DFT results

Nb2SiC (space group P63/mmc)
functional: PET-OMAD-S (machine-learned potential)
mean atomic volume: 13.7 Å³ per atom

Ga2Al2As3Bi (space group R3m)
functional: DFT-LDA
formation enthalpy: -0.27 eV per atom

MnCoAl (space group No. 129)
functional: r2SCAN meta-GGA
net magnetic moment μ: 0.63 μ_B/atom

BeGePAs (space group No. 24)
functional: PET-OMat-S (machine-learned potential)
mean atomic volume: 19.0 Å³ per atom

Ca₂FeO₃ (space group No. 71)
functional: optB86b-vdW
remark: doubtful: it includes the strain energy of another functional's geometry
formation enthalpy: -2.55 eV per atom

AgZnPO₄ (space group No. 82), +1.6% biaxial strain in the (001) plane
functional: r2SCAN+D3(BJ)
calculated energy band gap: 2.37 eV

NiCuSb₂ (space group No. 164), +1% biaxial strain in the (11-20) plane
functional: r2SCAN meta-GGA
mean atomic volume: 18.5 Å³ per atom
experimental value: unstrained NiCuSb2 (P-3m1): volume = 18.26 Å³/atom (diffraction)

BaEu4La (space group P4/mmm)
functional: SevenNet-l3i5 (machine-learned potential)
remark: without LO-TO splitting
ω_max(Γ): 84 1/cm

Mg₆HgO₇ (space group No. 139)
functional: DFT-LDA
remark: doubtful: it includes the strain energy of another functional's geometry
formation enthalpy: -2.70 eV per atom

LaTaNbAu2 (space group I-4m2)
functional: r2SCAN meta-GGA
formation enthalpy: -0.15 eV per atom

CaLa₂SnO₆ (space group No. 146)
functional: r2SCAN0+SOC
calculated direct band gap: 6.925 eV

MgMn2HgTe4 (space group Pm)
functional: rSCAN
remark: not the ground state
net magnetic moment μ: 1.25 μ_B/atom